Mn5Ge (Cmmm)
functional: r²SCAN
shear modulus of elasticity: 50 GPa
modulus of elasticity in tension: 123 GPa

V4P3 (#63), (001) face
functional: r²SCAN
surface energy: 1.96 J m⁻²

NbB3 (#15), (001) face
functional: r²SCAN
surface energy: 1.39 J m⁻²

CdSn3Nb2O9 (#8), neutral vacancy on the O sublattice
functional: r²SCAN
vacancy-induced change in total magnetic moment: 0.00 Bohr magnetons

CaCu (#63), (111) face
functional: r²SCAN
surface energy: 0.74 J m⁻²

Janus SnSeS (#156)
functional: r2SCAN+rVV10
theoretical band-gap energy: 1.20 eV
experimental value: SnSeS (alloy, P-3m1): band gap = 1.59 eV (nanostructure, diffuse reflectance)

caledonite Pb5Cu2(CO3)(SO4)3(OH)6
functional: r²SCAN
formation energy: -1.35 eV per atom

DySbTe2Se (#166)
functional: r2SCAN+rVV10
remark: 4f levels left out
theoretical minimum vertical gap between the valence and conduction bands: 0.55 eV

Ni2CuIn (#139)
functional: r²SCAN
bulk modulus B_0: 162 GPa

SrNdCoO4 (#107), (110) face
functional: band alignment (HSE06, as a correction to r2SCAN)
HSE06 limiting barrier height from InP at the most stable surface: 0.48 eV

VTe2I2 (#12), (11-2) face
functional: r2SCAN+D4
surface energy: 0.13 J m⁻²

tetragonal double perovskite Sr2ZnWO6, (110) face
functional: r²SCAN
surface energy: 1.13 J m⁻²

CuCd2GaS4 (#31)
functional: r²SCAN
shear modulus of elasticity: 24 GPa
modulus of elasticity in tension: 65 GPa

ThNI (#129)
functional: r2SCAN+D4
magnetic moment: 0.00 μB per atom

HfNiRh2 (P4/mmm)
functional: r²SCAN
volumetric mass density: 12.82 g/cm^3
energy relative to competing phases: 2 meV/atom
energy of cohesion: 6.17 eV per atom
density of states at the Fermi level: 0.76 per eV per atom

CaCd2P2 (#164)
functional: r²SCAN
high-frequency dielectric constant ε_∞ (r2SCAN): 9.91